Simulation summary

r2SCAN meta-GGA predicts that monoclinic CsKCAs₂ (space group No. 12) (superlattice period 2 + 2) has a formation energy of -0.13 eV atom⁻¹. LMBJ predicts that Li3AgH4S4 (space group P2) has an electron band mass of 0.64 m0. r2SCAN+D3(BJ) predicts that triclinic InHS (space group No. 2) has an electron band mass of 0.33 m0. As measured, IrGe (Pnma) has a volume of 15.37 Å³/atom (diffraction). DFT (PBEsol) gives orthorhombic IrGe (space group No. 62) a V/N of 15.4 A^3/atom. MACE-MPA-0 (machine-learned potential) predicts that tetragonal CaAu₃Ga (space group No. 107) has a formation energy of -0.52 eV atom⁻¹. vdW-DF-cx gives monoclinic PdAuSn₈ (space group No. 13) (superlattice period 2 + 2) a theoretical E_gap of 0.00 eV. DD-RSH-CAM gives trigonal SiGeS₄ (space group No. 164) (superlattice period 2 + 2) a theoretical E_gap of 1.81 eV. Measurements on BAs (F-43m) find a refractive index of 3.04 (at 908 nm, Fabry-Perot interference). HSE06 hybrid DFT predicts that cubic boron arsenide has an absorption edge at α = 10 μm⁻¹ of 4.199 eV, a reflectance at 589 nm of 24.80 %, an index of refraction n for 589 nm light of 2.984, a 589 nm extinction coefficient of 0.000, an index of refraction n for 193 nm light of 4.863 and a 193 nm extinction coefficient of 2.355.